Computed values

| compound | symmetry | case | theory | volume [Å3/atom] | lab value |
|---|---|---|---|---|---|
| SnPbAg2Te4 | I-4, No. 82 | (001) plane strained biaxially by -0.8% | PBEsol | 35 | - |
| ordered Cd0.8Hg0.2Te | Imm2, No. 44 | +1% strain applied along the [100] axis | SevenNet-l3i5 (machine-learned potential) | 37 | - |
| Nb2CaBaO6 | P4/mmm, No. 123 | - | r²SCAN | 13 | - |
| TiHfN | Cmmm, No. 65 | +2.4% strain applied along the [001] axis | PET-OMat-S (machine-learned potential) | 14 | - |
| ZnGeN2 | P-6m2, No. 187 | - | PBE+D3 | 13 | ZnGeN2 (Pna21): volume 11.40 Å³/atom (diffraction) |
| ordered Ta0.5Nb0.5C | P-6m2, No. 187 | (10-10) plane strained biaxially by +2.4% | PBE | 12 | - |
| Al3PAs2 | P3m1 | - | GFN1-xTB (tight binding) | 22 | - |
| Fe7Pd | Cmmm | - | PBE | 12 | - |
| AlGaSc2O6 | Cm, No. 8 | -1% strain applied along the [010] axis | MACE-MPA-0 (machine-learned potential) | 11 | - |
| SnHfPb2O6 | P4/mmm, No. 123 | - | PBE | 14 | - |
| Te3SeO12 | P4/m, No. 83 | - | MACE-MPA-0 (machine-learned potential) | 13 | - |
| RhNiMg3O6 | R-3c, No. 167 | - | PBE+U | 11 | - |
| AlInAsSb | Pmm2, No. 25 | - | r²SCAN+D3(BJ) | 28 | - |
| TaScLa2 | Pmm2, No. 25 | - | vdW-DF-cx | 26 | - |
| bcc Nb | - | - | PBEsol | 18 | volume 18.56 Å³/atom (diffraction) |
| ordered InSe0.5S0.5 | R3m, No. 160 | - | optB88-vdW | 29 | - |
| SnZr3Hf4 | Pmm2, No. 25 | - | LDA | 21 | - |
| Ge2SSe | Pm | - | r²SCAN+rVV10 | 22 | - |
| In4Te2SeS | P3m1, No. 156 | (0001) plane strained biaxially by +1.5% | PET-MAD-S 1.6+D3(BJ) (machine-learned potential) | 32 | - |
| Ni2Pt2SiGe3 | Pm, No. 6 | - | PBE | 15 | - |
| ordered AlAs0.5Sb0.5 | R3m, No. 160 | +2% strain applied along the [11-20] axis | optB88-vdW | 27 | - |
| Ni2Y2Sr4O9 | Fmmm, No. 69 | - | PBE+U | 17 | - |
| SiO2 | P1, No. 1 | (001) plane strained biaxially by +1% | non-SCC DFTB (tight binding) | 16 | unstrained SiO2 (P1): volume 14.74 Å³/atom (diffraction) |
| LiPd2Sn | Fm-3m | - | PBEsol | 15 | volume 15.36 Å³/atom (diffraction) |
| TaTi | Cmmm, No. 65 | - | PBEsol | 17 | - |
| CuNiMn2Sb2 | R3m, No. 160 | - | PBEsol | 17 | - |
| PtZrSi | F-43m, No. 216 | (001) plane strained biaxially by -1% | LDA | 18 | unstrained PtZrSi (Pnma): volume 16.17 Å³/atom (295 K, diffraction) |
| Pb2Ag5O6 | P-31m, No. 162 | - | PET-OMat-S (machine-learned potential) | 16 | volume 15.13 Å³/atom (diffraction) |
| Cs2FCl | P4/mbm, No. 127 | - | SevenNet-0 (machine-learned potential) | 34 | - |
| Pd2GeSi | Pmc21 | - | SevenNet-0 (machine-learned potential) | 16 | - |
| In4SiO8 | C2/m, No. 12 | at a pressure of 1.5 GPa | MACE-MPA-0 (machine-learned potential) | 13 | - |
| NiV2O6 | P-1 | +2% uniaxial strain along [001] | PBEsol | 11 | unstrained NiV2O6 (P-1): volume 10.88 Å³/atom (diffraction) |